1. Ga3AlP3N (Pmm2): DFT (PBEsol) volume per atom 17.4 Å³/atom
2. TaMo5 (P2/m), -2% [100] uniaxial strain: DFT (PBEsol) (remark: doubtful: it relaxed to a cell whose proportions differ from the given one's by over 8%) volume per atom 15.5 Å³/atom
3. CsNaMg2As2 (P4mm): DFT (r2SCAN) volume per atom 29.2 Å³/atom
4. InAl3N3As (R3m): SCAN+rVV10 volume per atom 14.2 Å³/atom
5. Na3Sr3AsSb2 (P-62m), at 1.5 GPa: DFT (PBEsol) volume per atom 28.4 Å³/atom
6. MgCd3S2Se2 (Pm): DFT (PBEsol) volume per atom 25.8 Å³/atom
7. Ba3As6N8O6 (P-3): DFT (r2SCAN) volume per atom 14.9 Å³/atom
8. TiPd3 (I4/mmm): EAM (force field) volume per atom 15.7 Å³/atom; vs observed: TiPd3 (Pm-3m): volume = 13.94 Å³/atom (diffraction)
9. Sc4AuGa3 (P4/mmm): DFT (PBEsol) volume per atom 18.5 Å³/atom
10. Nb3N2 (R-3c): DFT (LDA) volume per atom 12.2 Å³/atom
11. Sr2SnO4 (P21/m), at 4 GPa: DFT (PBEsol) volume per atom 16.3 Å³/atom
12. Sc3PdNi2 (P4/mmm): DFT (PBEsol) volume per atom 16.0 Å³/atom
13. CoAl (P6/mmm): optB86b-vdW volume per atom 13.8 Å³/atom
14. MgHfGa6 (P4/mmm): DFT (r2SCAN) volume per atom 17.0 Å³/atom
15. kesterite-type Cu2ZnSnSe4, -3% [001] uniaxial strain: DFT (PBEsol) volume per atom 22.5 Å³/atom; vs observed: unstrained Cu2ZnSnSe4 (I-42m): volume = 22.93 Å³/atom (diffraction)
16. Pb4SSe3 (Pmmm): PET-MAD-S 1.6 (machine-learned potential) volume per atom 28.9 Å³/atom